First-principles data

KLuSn₂O₆ (P4/mmm) | PBE+D3(BJ) | volume 13 Å3/atom
CaSn (Cmcm), +1% uniaxial strain along [001] | DFT (PBE) (remark: doubtful) | ⟨vF⟩ 3.913 10⁵ m/s
Ni₆CSi₂ (P-62m) | PET-OMat-S (machine-learned potential) | shear modulus (VRH average) 83.23 GPa | Young's modulus E in the Hill approximation 221.5 GPa | c11 309.3 GPa | c12 154.2 GPa | c13 191.7 GPa | c33 267.5 GPa
Zr₂Mo₃C₃Sn₂ (P3m1), at 12 GPa | DFT (PBE) | relative change in volume ΔV/V0 -7.993 %
InCo₃BiS₂ (R-3m), -1.5% biaxial strain in the (0001) plane | DFT (PBE) | magnetization M 0.1 Bohr magnetons per atom
tetragonal SrZrO3 (I4/mcm) | DFT (PBEsol) | ΔE (vs. Cmcm phase) 2.57 meV atom⁻¹
tungsten monophosphide (I4₁md), on the lattice of TaP | PET-OMAD-S (machine-learned potential) (remark: doubtful: differences from other cells or methods may come from unequal k-meshes, smearings or other settings) | shear modulus (VRH average) 77.38 GPa | Young's modulus E in the Hill approximation 201.7 GPa | c11 254.9 GPa | c12 144.0 GPa | c13 125.9 GPa | c33 239.4 GPa
PbSnO₂, freestanding sheet, +0.75% uniaxial strain along a shortest lattice vector | revPBE (remark: doubtful) | electron affinity 3.0 eV
ordered Al₀.₁₂₅In₀.₁₂₅Ga₀.₇₅Sb (F-43m), +3% biaxial strain in the (110) plane | DFT (PBE) | volume 32 Å3/atom
TiNb₄VN₆ (Pmm2) | r2SCAN meta-GGA | a 3.051 Å | cell length b 4.347 Å | c 9.270 Å | ρ 7.490 g/cc | average nearest-neighbour interatomic distance 2.138 Å | minimum distance from V to its nearest neighbors 2.080 Å
LiIn (Pm-3m) | DFT (PBE) (remark: without LO-TO splitting) | highest optical phonon frequency at Γ 279 cm^-1
SnO (P4/nmm), on the lattice of PbO | DFT-LDA | bulk modulus K 21 GPa; vs experiment: SnO (P4/nmm): bulk modulus = 35 GPa (powder, energy-dispersive X-ray diffraction under pressure)
bismuth(III) chloride, freestanding sheet | SevenNet-0 (machine-learned potential) | mean 2D Young's modulus 6.59 N/m
YCd₄SbO₄ (P4/mmm), on the lattice of YCd4AsO4 | SevenNet-l3i5 (machine-learned potential) | c44 12.14 GPa | ν (Hill average) 0.407 | longitudinal sound velocity vl (polycrystalline) 4.268 km s⁻¹ | aggregate shear-wave velocity VS 1.688 km s⁻¹ | elastic Debye temperature θD 220.2 K
HfRuSi (F-43m) | DFT (PBEsol) | lowest ω_opt(Γ) (< 0 if imaginary) 159.0 cm^-1
HfSi5N8 (I-4), on the lattice of HfGe5N8 | DFT (PBE) (remark: doubtful) | reciprocal of the direction-averaged inverse hole effective mass 2.658 mₑ